First-principles data

At the SevenNet-0 (machine-learned potential) level, Sc4YN5 [Immm] shows a volume of 12.2 Å³/atom.
At the r²SCAN+rVV10 level, yttrium zirconate pyrochlore (-1.6% biaxial strain parallel to (001)) shows a volume of 12.8 Å³/atom.
At the DFT (PBE) level, zinc-blende InP [F-43m] (-2% uniaxial strain along [110]) shows a volume of 26.2 Å³/atom. Experiment gives unstrained InP (F-43m) a volume of 25.27 Å³/atom (diffraction).
According to SevenNet-0 (machine-learned potential), Mn2SSe [R-3m] (+3% biaxial strain in the (0001) plane) has a volume of 19.3 Å³/atom.
At the vdW-DF-C09 level, MgZnO2 [Ima2, no. 46] (uniaxial strain ε = +2.25% along [010]) shows a volume of 12.1 Å³/atom.
According to DFT (PBEsol), Ge3Sn [P21/m, no. 11] has a volume of 25.7 Å³/atom.
According to DFT-LDA, GeBiSbTe4 [I-4m2, no. 119] has a volume of 30.9 Å³/atom.
According to DFT (PBEsol), InGa3B2P6 [P-4m2, no. 115] has a volume of 17.7 Å³/atom.
At the CHGNet 0.3.0 (machine-learned potential) level, BaCoSO [Cmcm, no. 63] (uniaxial strain ε = +2.25% along [010]) shows a volume of 20.3 Å³/atom.
According to DFT (PBE), Y2CoAl8 [P4/mmm, no. 123] has a volume of 18.1 Å³/atom.
At the DFT-LDA level, Mg2PtHg [P63/mmc] shows a volume of 18.6 Å³/atom.
According to DFT (r2SCAN), GaInSb2 [C2/m] has a volume of 25.4 Å³/atom.
At the PBE+rVV10L level, ruthenium diselenide [P63/mmc, no. 194] shows a volume of 20.4 Å³/atom. In the lab, RuSe2 (Pa-3) shows a volume of 17.42 Å³/atom (diffraction).
According to DFT (PBE), MoNbN2 [P-6m2] has a volume of 10.4 Å³/atom.
According to MACE-MPA-0 (machine-learned potential), Ba2SrHfTi2O9 [Cmmm, no. 65] (+2% biaxial strain parallel to (001)) has a volume of 13.8 Å³/atom.
According to DFT (PBE), vanadium pentasulfide [I4/mmm, no. 139] (external pressure of 1.5 GPa) has a volume of 28.7 Å³/atom.
At the DFT-LDA level, cubic barium chloride shows a volume of 30.4 Å³/atom. When it is measured, the volume is 32.95 Å³/atom (diffraction).
According to PBEsol+D3, Al2PSb [P3m1] (-1.5% uniaxial strain along [11-20]) has a volume of 24.4 Å³/atom.
According to non-SCC DFTB (tight binding), alpha-quartz silica [P3121, no. 152] (-0.5% biaxial strain parallel to (0001)) has a volume of 12.2 Å³/atom. Experimentally, unstrained SiO2 (P3121) has a volume of 12.62 Å³/atom (diffraction).
According to PET-OMAD-S (machine-learned potential), wurtzite zinc telluride has a volume of 28.0 Å³/atom. Experiment gives ZnTe (P63mc) a volume of 27.59 Å³/atom (diffraction).
According to PBE+D3(BJ), TaWS4 [P-6m2] (-0.5% biaxial strain in the (0001) plane) has a volume of 17.9 Å³/atom.
At the r²SCAN+rVV10 level, Cd4SSe3 [P4/mmm, no. 123] shows a volume of 22.1 Å³/atom.
At the SevenNet-0 (machine-learned potential) level, AlInN2 [C2/m] shows a volume of 11.0 Å³/atom.
According to MACE-MPA-0+D3(BJ) (machine-learned potential), PbSi7C8 [P3m1, no. 156] (external pressure of 12 GPa) has a volume of 10.7 Å³/atom.
According to SevenNet-l3i5 (machine-learned potential), w-boron nitride (uniaxial strain ε = +3% along [0001]) has a volume of 6.1 Å³/atom. In the lab, unstrained BN (F-43m) shows a volume of 5.91 Å³/atom (diffraction).
According to PET-OMat-S (machine-learned potential), Hg2SSe [P3m1, no. 156] (-0.75% biaxial strain parallel to (0001)) has a volume of 28.7 Å³/atom.
According to r²SCAN+D3(BJ), InB2N2As [P3m1, no. 156] has a volume of 10.7 Å³/atom.
According to MACE-MPA-0 (machine-learned potential), Sr2RuSnO6 [P4/mmm, no. 123] has a volume of 13.3 Å³/atom.
According to PET-MAD-S 1.6 (machine-learned potential), CsRbBa2I6 [P4/mmm, no. 123] (external pressure of 2 GPa) has a volume of 53.1 Å³/atom.
According to DFT-LDA, HgZn5Se6 [Pm] has a volume of 23.3 Å³/atom.
According to PET-OMat-S+D3(BJ) (machine-learned potential), arsenic pentafluoride [I4/m, no. 87] has a volume of 13.7 Å³/atom. Measurements on AsF5 (P63/mmc) find a volume of 15.42 Å³/atom (diffraction).
According to DFT (PBEsol), Hg4ZnS2Se3 [Imm2, no. 44] has a volume of 26.1 Å³/atom.